DFT results

RhF₃ (rhodium(III) fluoride) [Fd-3m], neutral Rh vacancy (V_Rh), 32-atom cell, F-rich
functional: DFT (PBEsol)
ΔE_f: -2.70 eV

AlO₁₂Ti₇ [P1]
functional: PBEsol+DMFT
largest unscreened (instantaneous) d-shell local moment: 1.416 μ_B

NbVNi6 [P-6m2]
functional: SevenNet-l3i5 (machine-learned potential)
transverse elastic wave velocity in the polycrystal: 2.444 km s⁻¹
Debye temperature from elastic constants: 362.4 K

Co3N [P6322], S substituting for N, 1 in 6
functional: r2SCAN+rVV10
density of states N(E) averaged over approximately E_F ± 0.4 eV: 0.857 states/eV per atom
spin polarization P close to the Fermi level: -56.85 %
total spin magnetic moment of the cell: 21.68 μ_B
max. atomic spin moment m_s: 1.363 μ_B

Ga₆Mn₅ [Immm], (010) face, 9.2 Å film
functional: r2SCAN+rVV10
magnetization M: 1.63 μB per atom

Se₆TeTi₂ [C2/m]
functional: r2SCAN+D3(BJ)+SOC
remark: doubtful: the gap is so narrow that the bands may be crossed or inverted
calculated electronic band gap: 0.05 eV

CaCr₂Se₄ [P2/m], substitutional Br impurity at the Se site (Br_Se) (4-fold site), 1 in 16
functional: hybrid DFT (HSE06)
calculated energy gap between occupied and unoccupied states: 0.547 eV
total spin magnetic moment of the cell: 25 μ_B
max. atomic spin moment m_s: 3.659 μ_B

RhSnU [P-62m], neutral Sn-on-U antisite defect (Sn_U), 27-atom cell, from the pure elements
functional: DFT (PBEsol)
ΔE_f: 0.25 eV

K2Li2SnTe4, (110) film, about 9 Å thick (on the ordered crystal's own axes), with S for the outermost Te
functional: hybrid DFT (HSE06)
calculated direct band gap: 2.389 eV

ClCs₅F₄ [C2/m]
functional: HISS
calculated direct band gap: 7.136 eV

CsAlCl₄ (caesium tetrachloroaluminate) [Pnma]
functional: DFT (PBEsol)
cell volume per atom: 32.1 Å³/atom
measured: volume 32.35 Å³/atom (diffraction)

Cu₂Ni₃Ru₂ [R-3m]
functional: r2SCAN+rVV10
magnetization M: 0.30 μB per atom

Ti3Ru [Fm-3m], Ta substituting for Ti (next to 4 Ru and 4 Ti), 1 in 24
functional: DFT (PBEsol)
remark: doubtful
spin polarization P close to the Fermi level: 0.25 %

HgS₃Zn₂ [P3m1], (11-20) face, 5.8 Å film
functional: DFT (r2SCAN)
γ_surf: 0.41 J/m²

MoTe₂ (molybdenum(IV) telluride) [P-6m2]
functional: r2SCAN+rVV10
lattice parameter a: 3.540 angstrom
c-axis lattice parameter: 22.02 angstrom

SScTe [Cmcm], substitutional I impurity at the Te site (I_Te), 1 in 12
functional: DFT (PBEsol)
energy of substitution: -0.24 eV

Ba₂O₆SnTi [Fm-3m]
functional: DFT (r2SCAN)
bulk modulus B_0: 169 GPa

Co₂Mn₂Ni₅ [C2/m]
functional: DFT (PBEsol)
cell volume per atom: 10.7 Å³/atom

Cu₃Ga₈Ge₄ [C2]
functional: hybrid DFT (HSE06)
remark: doubtful: it includes the strain energy of another functional's geometry
formation energy: 0.06 eV per atom

Mo₃S₁₂Sr₂W [C2]
functional: DFT (r2SCAN)
formation energy: -0.96 eV per atom

AgCo₉Cu₂ [C2/m], substitutional Pt impurity at the Cu site (Pt_Cu), 1 in 8
functional: DFT (r2SCAN)
energy of substitution: -0.64 eV

BaIO₆Rh [P312], (11-20) face, 7.9 Å film
functional: DFT (r2SCAN)
average distance from each atom to its closest neighbor: 1.952 angstrom
distance between the top and bottom atomic planes of the slab: 7.627 angstrom
smallest interatomic separation: 1.760 angstrom

InNi₆Sb [P4/mmm], neutral Ni vacancy (V_Ni) (next to 8 Ni and 4 Sb), 32-atom cell, from the pure elements
functional: DFT (r2SCAN)
ΔE_f: 0.75 eV

AlCCrTa [P6₃mc], (10-10) face, 10.3 Å film
functional: DFT (PBEsol)
WF: 4.19 eV